Computed values

Calculations on B6 Li1 Mo1 Nb1 (R3m) with hybrid DFT (HSE06) yield a calculated energy band gap of 0.00 eV.
Calculations on GaGeSb (Imma) with r2SCAN+rVV10 yield a calculated energy band gap of 0.00 eV.
With hybrid DFT (HSE06), we obtain for stannite-type Cu$_2$CdGeTe$_4$ a calculated energy band gap of 0.68 eV.
With r2SCAN+rVV10, we obtain for Bi2PdHfO6 (P1) a calculated energy band gap of 1.67 eV.
Calculations on Mn2 Mo1 N3 (Cm) with hybrid DFT (HSE06) yield a calculated energy band gap of 1.20 eV.
With hybrid DFT (HSE06), we obtain for Cd3 Ir1 O6 (Ia$\bar{3}$) a calculated energy band gap of 1.59 eV.
In experiments on GaAlO3 (alloy, R-3c), the band gap is 6.45 eV (film, XPS energy-loss onset). Calculations on GaAlO3 (R32) with hybrid DFT (HSE06) yield a calculated energy band gap of 6.03 eV.
With GW (G0W0 from r2SCAN), we obtain for BaS3O9 (Imm2) a calculated energy band gap of 6.89 eV.
Calculations on Na1 Se3 Ti2 (P6$_3$/mmc) with DFT (r2SCAN) yield a calculated energy band gap of 0.00 eV.
Calculations on Fe1 Se3 Sn1 (C222) with HSE06+D3 yield a calculated energy band gap of 1.93 eV.
Calculations on Mn3 Te4 Zn1 (I$\bar{4}$2m) with hybrid DFT (HSE06) yield a calculated energy band gap of 2.62 eV.
With DFT (r2SCAN), we obtain for AlB2-type ZrB$_2$ a calculated energy band gap of 0.00 eV.
Calculations on Ba1 Mo1 O6 Sn1 (C2/m) with DFT (r2SCAN) yield a calculated energy band gap of 3.08 eV.
With hybrid DFT (HSE06), we obtain for Sc2WN4 (Fd-3m) a calculated energy band gap of 1.96 eV.
With DFT (r2SCAN), we obtain for Ni5 Zn1 (P6$_3$/mcm) a calculated energy band gap of 0.00 eV.
Calculations on B2 C1 O1 (Pmn2$_1$) with hybrid DFT (HSE06) yield a calculated energy band gap of 2.67 eV.
Calculations on Cr2 Ru1 S5 (C2/c) with r2SCAN+rVV10 yield a calculated energy band gap of 0.29 eV.
With DFT (LDA), we obtain for Se2 V1 (P$\bar{3}$m1) a calculated energy band gap of 0.00 eV.
With DFT (r2SCAN), we obtain for Ba4CoS5 (Pnma) a calculated energy band gap of 1.47 eV.
Measurements on LiCl (Fm-3m) find a band gap of 9.4 eV (NaCl structure). Calculations on B1 LiCl with evGW0 yield a calculated energy band gap of 9.96 eV.
With r2SCAN+rVV10, we obtain for Cr2 S5 Y2 (P2$_1$/c) a calculated energy band gap of 0.30 eV.
As measured, Mg1 Te4 Zn3 (alloy, F-43m) has a band gap of 2.4 eV (UV-vis-NIR transmittance). Calculations on Mg1 Te4 Zn3 (I$\bar{4}$2m) with hybrid DFT (HSE06) yield a calculated energy band gap of 2.35 eV.
With r2SCAN+rVV10, we obtain for La2 O5 Pt1 (P2$_1$/c) a calculated energy band gap of 1.26 eV.
As measured, Al0.2Ga0.8As (alloy, F-43m) has a band gap of 1.7 eV (film, host layers of quantum well solar cell). Calculations on Al1 As5 Ga4 (I$\bar{4}$m2) with hybrid DFT (HSE06) yield a calculated energy band gap of 1.60 eV.